MACE-MPA-0 (machine-learned potential) gives NbTi3O8 (Pmm2) (-2.4% biaxial strain in the (010) plane) a volume of 17.7 Å³/atom.

PBE gives NiCu2Zn (P4/mmm) (pressure: 8 GPa) a volume of 11.5 Å³/atom. In experiments on NiCu2Zn (P4/mmm) at ambient pressure, the volume is 12.01 Å³/atom (diffraction).

rigid-ion Morse (force field) predicts that MgZnSnO4 (Imma) (biaxially strained by +0.8% in the (001) plane) has a volume of 11.4 Å³/atom.

r2SCAN+rVV10 predicts that MoRu2Al (Fm-3m) has a volume of 13.9 Å³/atom.

PBEsol predicts that VGeSi (Fdd2) (under uniaxial strain of +0.75% in the [100] direction) has a volume of 13.5 Å³/atom.

PBEsol gives Sn3GeTe4 (R3m) (under uniaxial strain of -3.6% in the [11-20] direction) a volume of 30.0 Å³/atom.

PET-OMat-S (machine-learned potential) gives In3AlN4 (Cm) a volume of 14.6 Å³/atom.

PBE+D3(BJ) gives Zn4SSe2Te (P3m1) a volume of 23.2 Å³/atom.

revPBE predicts that WO3 (P-421m) has a volume of 14.5 Å³/atom. Experimentally, WO3 (P21/c) has a volume of 13.24 Å³/atom (diffraction).

r2SCAN predicts that rock-salt BaTe (Fm-3m) has a volume of 44.5 Å³/atom. When it is measured, the volume is 42.62 Å³/atom (diffraction).

PBE predicts that thortveitite-type Mg2As2O7 (biaxially strained by +3% in the (010) plane) has a volume of 12.7 Å³/atom. As measured, unstrained Mg2As2O7 (C2/m) has a volume of 11.77 Å³/atom (diffraction).

PBEsol predicts that PbCl2-type BaCl2 has a volume of 28.4 Å³/atom. When BaCl2 (Pnma) is measured, the volume is 29.24 Å³/atom (diffraction).